First-principles data

r2SCAN meta-GGA run on NaBeSb (No. 129) finished: average κL at 300 K = 4.409 W/(m K), phonon thermal conductivity κph in the plane normal to c at 300 K = 5.667 W/(m K), phonon thermal conductivity along the c-axis at 300 K = 1.893 W/(m K), direction-averaged lattice contribution to the thermal conductivity at 300 K with every element isotopically pure = 4.433 W/(m K)
DFT-LDA run on MnCu₄In (No. 216), +3% uniaxial strain along [110] finished: D(E) averaged from about 0.2 eV below to about 0.2 eV above EF = 0.311 states/eV per atom, spin polarization around the Fermi energy = 33.95 %, maximum local spin moment = 3.712 μB; vs measured: unstrained MnCu4In (P63mc): ordered moment 4.5 μB (for Mn, at 22 K, by neutron diffraction)
optPBE-vdW run on Ag2CdSiS4 (I-42m) finished: effective mass of electrons = 0.18 m_e
HSE06 hybrid DFT run on Sr4CdS5 (I4/mmm) finished: Debye temperature from elastic constants = 322.4 K
DFT (PBEsol) run on VRhSb (F-43m) finished: D(E) averaged from about 0.2 eV below to about 0.2 eV above EF = 0.916 states/eV per atom, mean magnitude of the group velocity on the Fermi surface = 1.522 10⁵ m/s, spin polarization around the Fermi energy = 99.62 %, maximum local spin moment = 1.065 μB
r2SCAN meta-GGA run on AlIn₄P₄Sb (No. 1) finished: hole effective mass mh* harmonically averaged over directions = 0.179 m_e, highest zone-center phonon frequency of the computed cell = 407.9 cm-1, enthalpy of mixing ΔH_mix from the I4̄ end members In₅P₄Sb and Al₅P₄Sb = 2.261 meV per atom
r2SCAN meta-GGA run on Rb2PdH6 (Fm-3m), +1.6% uniaxial strain along [110] finished: mean atomic volume = 17 Å3/atom
LDA+SOC run on GaAlNAs (P3m1), at 9 GPa finished: D(E) averaged from about 0.2 eV below to about 0.2 eV above EF = 0.143 states/eV per atom
DFT (PBEsol) run on MgCd2HgTe4 (P3m1) finished: C13 = 26.87 GPa, C33 = 66.51 GPa, C44 = 10.78 GPa, VRH Poisson's ratio = 0.353, longitudinal wave velocity of the polycrystalline aggregate = 3.126 km s⁻¹, transverse acoustic velocity vT in polycrystalline form = 1.489 km s⁻¹
SCAN+rVV10 run on Te₃SeO₈ (No. 6) (remark: doubtful: the cell and its end members may not have kept one structure) finished: enthalpy of mixing ΔH_mix from the Pmc21 end members SeO₂ and TeO₂ = 1.594 meV per atom
DFT (PBEsol) run on ordered Sc₀.₅In₀.₅N (No. 166), -1.5% biaxial strain in the (0001) plane finished: mean atomic volume = 12 Å3/atom
RPA@PBEsol run on L12 HfIr₃ (remark: doubtful: it includes the strain energy of another functional's geometry) finished: formation energy per atom = -0.8 eV/atom
r2SCAN meta-GGA run on Mg₂Cd₂BeTe₅ (No. 160) finished: lowest optical phonon frequency at Γ (imaginary shown as negative) = 21.67 cm-1, phonon thermal conductivity κph in the plane normal to c at 300 K = 3.590 W/(m K)
r2SCAN meta-GGA run on alpha-cristobalite germanium(IV) oxide finished: calculated electronic band gap = 4.2 eV; vs measured: GeO2 (rutile, P42/mnm): band gap 4.6 eV (single crystal, spectroscopic ellipsometry)
r2SCAN meta-GGA run on BaSe3 (P-421m), at 1 GPa finished: calculated electronic band gap = 1.3 eV; vs measured: BaSe3 (P-421m) at ambient pressure: band gap 1.6 eV (powder, optical absorption edge)
HSEsol run on TiFeCoGa (No. 216) (remark: without LO-TO splitting) finished: highest Γ-point phonon frequency = 312 cm-1
r2SCAN meta-GGA run on AlB₃P₄ (No. 8), +0.8% biaxial strain in the (010) plane finished: lattice parameter a = 11.31 Å, unit cell dimension b = 3.338 Å, cell parameter along the c axis = 5.967 Å, ρ_calc = 2.739 g/cm3, mean distance to the closest neighbouring atom = 2.023 Å, shortest P nearest-neighbour distance = 1.949 Å
DFT (PBEsol) run on MgSnN₂ (magnesium tin nitride) (No. 8) finished: effective mass of electrons = 0.11 m_e
PET-OMAD-S (machine-learned potential) run on In2GaP3 (I-4m2), -0.75% biaxial strain in the (001) plane finished: E_strain = 0.805 meV per atom, ⟨σ∥⟩ (tension positive) = -0.734 GPa
DFT-LDA run on Ge2SSe2Te (P3m1) finished: D(E) averaged from about 0.2 eV below to about 0.2 eV above EF = 0.435 states/eV per atom
r2SCAN meta-GGA run on Pb₃SnSTe₃ (No. 160) finished: lowest optical phonon frequency at Γ (imaginary shown as negative) = 17.62 cm-1
revM06 run on Ruddlesden–Popper Sr₃Ti₂O₇ (No. 139), +1.6% biaxial strain in the (001) plane, other dimensions held finished: calculated minimum direct energy gap = 5.675 eV
HISS+SOC run on rock-salt ZrC (Fm-3m) finished: calculated electronic band gap = 0.0 eV
PBEsol+U run on ZnTiF₆ (zinc fluorotitanate) (No. 225) finished: polycrystalline shear modulus in the Voigt-Reuss-Hill approximation = 37.55 GPa, Young's modulus (Voigt–Reuss–Hill average) = 100.7 GPa, C11 = 235.1 GPa, C12 = 40.08 GPa, C44 = 17.26 GPa